Calculated properties

According to GW (G0W0 from PBE), CsPbBr3 (space group Amm2) has a calculated VBM–CBM gap of 2.85 eV.
At the HSE06@PBE level, MoSeTe (space group #186) (under an applied pressure of 4 GPa) shows a calculated VBM–CBM gap of 0.82 eV.
According to RPBE, GeHgSTe (space group #123) has a calculated VBM–CBM gap of 0.00 eV.
According to HSEsol, a nanosheet of ZrSSe has a calculated VBM–CBM gap of 1.28 eV.
According to SCAN, Ta3TiVC5 (space group #107) has a calculated VBM–CBM gap of 0.00 eV.
At the LDA level, ZnCuO2 (space group #99) (using the ZnSnO2 cell parameters) shows a calculated VBM–CBM gap of 0.00 eV.
At the vdW-DF-cx level, zirconium molybdate (space group #164) shows a calculated VBM–CBM gap of 3.14 eV.
According to r²SCAN, HZO (space group #65) has a calculated VBM–CBM gap of 4.11 eV.
Experiment gives Sb4S3Se3 (alloy, Pnma) a band gap of 1.33 eV (nanostructure, optical absorption). At the LDA level, Sb4S3Se3 (space group #11) ((001) plane strained biaxially by +0.5%) shows a calculated VBM–CBM gap of 0.68 eV.
At the HSE03 level, BiSc2F9 (space group #65) shows a calculated VBM–CBM gap of 6.05 eV.
At the LDA level, CaGeF4 (space group #129) shows a calculated VBM–CBM gap of 4.08 eV.
According to GGA-PBE, FeNiB2 (space group #119) has a calculated VBM–CBM gap of 0.00 eV.
When LaVO3 (perovskite, Pnma) at ambient pressure is measured, the optical gap is 1.0 eV (approximate value). At the GGA-PBE level, lanthanum vanadite (space group #221) (under an applied pressure of 2 GPa) shows a calculated VBM–CBM gap of 0.00 eV.
At the r²SCAN level, InAlGa2N3P (space group #6) ((001) plane strained biaxially by -1%) (remark: doubtful: the gap is so narrow that the bands may be crossed or inverted) shows a calculated VBM–CBM gap of 0.06 eV.
At the GGA-PBE level, GaHfN2F (space group #187) shows a calculated VBM–CBM gap of 1.54 eV.
According to HSE06@PBE, rhombohedral BiAlO3 (space group R3c) (-2.25% biaxial strain in the (0001) plane) has a calculated VBM–CBM gap of 4.00 eV.
According to HSE06, In2PAs (space group #115) has a calculated VBM–CBM gap of 0.93 eV.
At the HSE06+D3(BJ) level, YHo3N4 (space group Pm-3m) shows a calculated VBM–CBM gap of 0.57 eV.
According to r²SCAN, Sn2GeSi5 (space group P-42m) has a calculated VBM–CBM gap of 0.43 eV.
At the HSE06@PBE level, Al2PAs (space group R3m) (at 2 GPa) shows a calculated VBM–CBM gap of 2.05 eV.
In experiments on Zr3N4 (phase not stated), the band gap is 2.2 eV (approximate value). According to PBE0, zirconium(IV) nitride (space group #220) has a calculated VBM–CBM gap of 3.29 eV.
According to LDA, Nb5MoN6 (space group #187) has a calculated VBM–CBM gap of 0.00 eV.
In experiments on PbS0.5Se0.5 (alloy, Fm-3m), the band gap is 0.33 eV (300 K). At the GGA-PBEsol level, Pb2SSe (space group #166) shows a calculated VBM–CBM gap of 0.35 eV.
As measured, LaNbO4 (monoclinic fergusonite, C2/c) has a band gap of 4.35 eV (powder, UV-vis diffuse reflectance). According to r²SCAN, lanthanum niobate (space group #115) has a calculated VBM–CBM gap of 1.74 eV.
According to PBE0@PBE, Rb2SnO2 (space group P212121) (-1.5% biaxial strain in the (001) plane) has a calculated VBM–CBM gap of 3.84 eV.
According to PBE+D3(BJ), Al2TeSe (space group #187) has a calculated VBM–CBM gap of 0.84 eV.
At the B3LYP level, ScInSiGeO7 (space group #1) shows a calculated VBM–CBM gap of 5.14 eV.
According to PBE0@PBE, Cd6SeSTe4 (space group P3) (+2.4% uniaxial strain along [1-100], other dimensions held) has a calculated VBM–CBM gap of 1.73 eV.
According to rSCAN, Zr3N2O3 (space group #36) ((100) plane strained biaxially by +2%) has a calculated VBM–CBM gap of 3.24 eV.
At the GGA-PBEsol level, MnFe2Co2 (space group #69) ((001) plane strained biaxially by -1%) shows a calculated VBM–CBM gap of 0.00 eV.
According to HSE06@PBE, SrAl2HfO6 (space group #44) has a calculated VBM–CBM gap of 5.95 eV.
At the LDA level, Tl4VSnF12 (space group #164) shows a calculated VBM–CBM gap of 0.00 eV.